K₂NaScBr₆ (R3, No. 146) was studied in r²SCAN, where its volume equals 32.1 Å³ per atom.
Within r²SCAN, Zn₄P₆N₁₂Te (I4̄3m, No. 217) is found to have a volume of 12.4 Å³ per atom.
Within r²SCAN, ScPt₃Ge (P4mm, No. 99) is found to have a volume of 18.1 Å³ per atom.
FeCuSb (P4/nmm, No. 129) was studied in r²SCAN, where its volume equals 15.9 Å³ per atom.
Within GGA-PBEsol, Ti₂GaC MAX phase (P6₃/mmc, No. 194) is found to have a volume of 13.3 Å³ per atom.
SmMgNi₄ (F4̄3m, No. 216) was studied in r²SCAN, where its volume equals 14.2 Å³ per atom.
Within vdW-DF3-opt2, As₄XeKrO₆ (P1, No. 1) is found to have a volume of 22.9 Å³ per atom.
Within r²SCAN, Rb3Cd2Cl2F5 (I4/mmm) is found to have a volume of 20.8 Å³ per atom.
Within r²SCAN, ZrV₂Ru₅Ge₂ (R3̄m, No. 166) is found to have a volume of 14.1 Å³ per atom.
NdRuSi (P4/nmm, No. 129) was studied in r²SCAN, where its volume equals 20.6 Å³ per atom. As measured, it has a volume of 19.98 Å³/atom (diffraction).
Within r2SCAN+rVV10, aluminium monoxycarbide (Pmc2₁, No. 26) is found to have a volume of 11.0 Å³ per atom.
Within r2SCAN+rVV10, BaCu2SeS (Pnma) is found to have a volume of 20.1 Å³ per atom.
Within HSE, CsMoO₃(OH) (P2₁/c, No. 14) is found to have a volume of 19.5 Å³ per atom.
Within r2SCAN+rVV10, LiCd2InTe4 (I-42m) is found to have a volume of 33.6 Å³ per atom.
chalcopyrite zinc silicon diarsenide (I4̄2d, No. 122) was studied in HSE, where its volume equals 21.7 Å³ per atom.
Within r²SCAN, PdAgZn₂ (Fm3̄m, No. 225) is found to have a volume of 14.7 Å³ per atom.
Li₂PtSi₃ (Cmcm, No. 63) was studied in r²SCAN, where its volume equals 14.7 Å³ per atom.
Within r²SCAN, rock-salt yttrium(II) oxide is found to have a volume of 13.8 Å³ per atom.
Within r2SCAN+rVV10, tripotassium antimonide (P6₃/mmc, No. 194) is found to have a volume of 42.0 Å³ per atom. In experiments on it, the volume is 42.02 Å³/atom (diffraction).
Within r²SCAN, BaSn(BO3)2 (R-3) is found to have a volume of 12.9 Å³ per atom.
CsBaInSe₃ (Cmcm, No. 63) was studied in r2SCAN+rVV10, where its volume equals 37.5 Å³ per atom.
Within r²SCAN, CaMgSi2O6 (P1) is found to have a volume of 11.9 Å³ per atom. Measurements on CaMgSi2O6 (C2/c) find a volume of 10.98 Å³/atom (diffraction).
Within r2SCAN+rVV10, Sr2SiSe4 (Pnma) is found to have a volume of 31.3 Å³ per atom.
Y₃PdAg₂In₃ (P6̄, No. 174) was studied in r²SCAN, where its volume equals 22.7 Å³ per atom.
Within r²SCAN, Ni₄SnGe₃ (P2₁/m, No. 11) is found to have a volume of 14.3 Å³ per atom.
Pd₆AuBi (Fm3̄m, No. 225) was studied in r2SCAN+rVV10, where its volume equals 16.1 Å³ per atom.
Within r²SCAN, Rh₃In₇ (Im3̄m, No. 229) is found to have a volume of 20.9 Å³ per atom.
Rb₂K₂In₂O₃ (P1̄, No. 2) was studied in optB86b-vdW, where its volume equals 24.6 Å³ per atom.
Within r²SCAN, chalcopyrite CuBSe₂ (I4̄2d, No. 122) is found to have a volume of 16.9 Å³ per atom.
Within GGA-PBE, CsCl-type IrGa is found to have a volume of 14.3 Å³ per atom. Measurements on it find a volume of 13.55 Å³/atom (diffraction).
Na2Y8Au9 (I4/mmm) was studied in r2SCAN+rVV10, where its volume equals 23.2 Å³ per atom.
TbNi4Zn (F-43m) was studied in r²SCAN, where its volume equals 13.3 Å³ per atom.